Computed values

formula & symmetry & system & theory & calculated band gap [eV] & experiment \\
\hline
rhombohedral potassium niobate & - & - & HSE06@PBE & 4.02 & - \\
InSbSeTe2 & - & sheet, both in-plane lattice constants changed by +3% & HSE06@PBE & 0.89 & - \\
GdScO3 & Pnma & +3% biaxial strain in the (001) plane & HSEsol & 5.89 & - \\
TaNbS5 & P2/m & - & DFT-LDA & 0.00 & - \\
Cu2GaAlO4 & P-3m1 & - & HSEsol & 2.85 & CuAl0.5Ga0.5O2 (alloy, R-3m): band gap 2.84 eV (optical absorption) \\
hafnia (HfO2) & P-3m1 & [11-20]–[0001] shear strain: +5.4% & HSE06@PBE & 6.24 & unstrained HfO2 (monoclinic, P21/c): band gap 5.7 eV \\
Sm2CrAlO6 & P4/mmm & under 4.5 GPa & GGA-PBE & 0.00 & - \\
wurtzite gallium phosphide & P6_3mc & - & GGA-PBE & 1.29 & GaP (P63mc): band gap 2.19 eV (nanostructure, film, 10 K, photoluminescence excitation) \\
ScAg2Mg & Fm-3m & - & PW91 & 0.00 & - \\
LaYAl2O6 & Imm2 & - & GGA-PBE & 4.18 & - \\
wurtzite AlP & P63mc & at 8 GPa & B3PW91 & 3.23 & AlP (F-43m) at ambient pressure: band gap 2.45 eV (300 K) \\
Zn4Se2STe & Pm & +0.75% equibiaxial strain in (010) & HSE06@PBE & 1.61 & - \\
ordered Sn0.75Si0.25O2 & R-3 & +3% equibiaxial strain in (10-10) & GGA-PBE & 0.54 & - \\
LuTbMn4 & F-43m & - & GGA-PBEsol & 0.00 & - \\
α-quartz silica & - & - & PBE0@PBE & 8.29 & band gap 8.9 eV (hexagonal, direct) \\
HfZr2Ti2N5 & R3m & -1.5% biaxial strain in the (0001) plane & GGA-PBE & 0.00 & - \\